Crystal	Symmetry	Case	Method	Remark	Result	experiment
tetragonal Bi2 Cl5 F1	I4/mmm, No. 139	-	r²SCAN	-	m_h* (harmonic average over directions) 0.137 mₑ	-
orthorhombic C1 Hf1 Zr1	Pmn2_1, No. 31	-	PBEsol	-	calculated band gap 0.00 eV	-
C4 Ge3 Sn1	-	2D sheet	PBEsol	-	formation energy 1.06 eV atom⁻¹	-
TiTaAl4	Amm2	-	PBE	doubtful: it includes the strain energy of another functional's geometry	formation energy -0.33 eV atom⁻¹	-
trigonal Pd2 Pt1	P-3m1, No. 164	neutral palladium vacancy (V(Pd)) (next to 9 Pd and 3 Pt), 24-atom cell, Pd-rich growth conditions	PET-MAD-S 1.6 (machine-learned potential)	-	defect formation enthalpy ΔH_f 1.29 eV	-
Heusler TiRu2Al	Fm-3m	(110) surface, 17.0 Å film	LDA	-	electron work function 4.90 eV	-
trigonal Au2 In3 Ni2 Sn3	P3m1, No. 156	gallium replacing tin (Ga(Sn)) (site 3 of 3), 16.7% Ga substitution	r²SCAN	-	DOS within ~0.4 eV of E_F 0.335 states/eV per atom	-
matlockite-type BaFCl	-	-	r²SCAN	-	average volume per atom 23.3 Å^3/atom	volume 23.56 Å³/atom (diffraction)
3R-molybdenum diselenide	-	2D sheet, 1-layer slab	HSE06@PBE	-	E_vac − E_CBM 3.34 eV	-
tetragonal In3 P2 Sb1	I-4m2, No. 119	(100) surface plane, 4.3 Å slab	HSE06+D3(BJ)	-	calculated band gap 1.79 eV	-
rhombohedral Al1 Cd1 In1 O4	R3m, No. 160	-	PBEsol	-	elastic stiffness coefficient c13 131.2 GPa; elastic stiffness coefficient c33 295.7 GPa; elastic stiffness coefficient c44 22.08 GPa; Voigt-Reuss-Hill Poisson ratio ν_VRH 0.394; polycrystalline longitudinal elastic wave velocity v_l 5.933 km s⁻¹; transverse elastic wave velocity in the polycrystal 2.482 km s⁻¹	-
SnGeSi14	P-42m	-	LDA	-	calculated maximum bandgap in the neighbourhood of the Fermi energy 0.244 eV; calculated highest occupied to lowest unoccupied eigenvalue gap 0.244 eV	-
MgZn5O6	P3m1	Cu substituting for Zn (site 1 of 5), 1 in 15	PBE	-	length of lattice vector a 3.290 Å; unit-cell parameter c 15.81 Å; average distance from the dopant site to its 4 nearest neighbors 2.012 Å; volume change per atom -0.139 %	-
monoclinic C2 Nb1 Ta1	C2/m, No. 12	(010) surface plane, 4.7 Å slab	PBEsol	-	specific surface energy 3.65 J/m2	-
monoclinic C5 Nb2 Ta3	C2/m, No. 12	neutral carbon vacancy (V(C)) (site 1 of 3), supercell of 30 atoms	revTPSS	-	DOS within ~0.4 eV of E_F 0.339 states/eV per atom	-
monoclinic Cd1 Hf4 Pd1	C2/m, No. 12	(100) surface plane, 5.9 Å slab	PBEsol	-	DOS within ~0.2 eV of E_F 2.082 states/eV per atom	-